Compound, Space group, Case, Theory, Remark, V/N [Å³/atom], experimental value
monoclinic Al2Au2Se3Te, No. 5, -, SevenNet-0+D3(BJ) (machine-learned potential), doubtful: it relaxed to a cell whose proportions differ from the given one's by over 8%, 24.0, -
orthorhombic ZnBeS2, No. 26, -, DFT-r2SCAN, -, 16.9, -
In2BiPO8, Immm, -, r²SCAN+rVV10, -, 11.5, -
triclinic C6H4ClNO2, No. 1, P = 2 GPa, rVV10, -, 9.9, "C6H4ClNO2 (P1) at ambient pressure: volume 11.08 Å³/atom (90 K, diffraction)"
Ti2SnO6, P-31m, -, DFT-HSE06, -, 10.7, -
monoclinic LiLuCaS3, No. 12, -, DFT-r2SCAN, -, 20.5, -
rhombohedral IrLa6O12, No. 148, +1.6% uniaxial strain parallel to [0001], DFT-r2SCAN, -, 16.1, -
orthorhombic Al2Ru3Ti, No. 65, -, rev-vdW-DF2, -, 13.9, -
monoclinic Cu8PtNi, No. 10, -, SevenNet-l3i5 (machine-learned potential), -, 12.2, -
orthorhombic ZnNiY2Si2, No. 25, -, DFT-HSE06, -, 19.0, -
tetragonal Cu2CaSiAs, No. 107, -, TM, -, 16.3, -
La2PtSi3, Pmm2, -, r²SCAN+SOC, -, 22.0, -
monoclinic Sb6S3Se2Te4, No. 8, P = 4.5 GPa, rVV10, -, 27.4, -
rhombohedral MgGeTe2, No. 166, -, WC, -, 26.0, -
hexagonal PbZr3, No. 194, -, DFT (LDA), -, 21.5, -
tetragonal YLa2Sc, No. 123, -, OFR2, -, 32.3, -